Within PET-OMat-S (machine-learned potential), VPSe (Immm) (+2.25% biaxial strain in the (001) plane) is found to have an atomic volume of 15.8 A^3/atom.
ZrRuFeSn (P-43m) was studied in SevenNet-l3i5 (machine-learned potential), where its atomic volume equals 16.5 A^3/atom.
Ni3PtCu (R3m) (at 2.5 GPa) was studied in CHGNet 0.3.0 (machine-learned potential), where its atomic volume equals 12.1 A^3/atom.
Within DFT-PBEsol, cubic Mn3Ga (Fm-3m) (biaxial ε∥ = +2%, (111) plane) is found to have an atomic volume of 12.0 A^3/atom.
Within DFT-r2SCAN, RuO2 (P42/mnm) is found to have an atomic volume of 10.4 A^3/atom. Experimentally, RuO2 (P42/mnm) has a volume of 10.45 Å³/atom (diffraction).
SbOCl3 (C2/m) was studied in r²SCAN+D3(BJ), where its atomic volume equals 22.8 A^3/atom.
Ni6In2SnSb (P-6m2) was studied in DFT-r2SCAN, where its atomic volume equals 15.4 A^3/atom.
AgSbH6 (P4/mmm) (P4/mmm ordering, 67% unlike pairs) was studied in DFT-PBEsol, where its atomic volume equals 12.9 A^3/atom.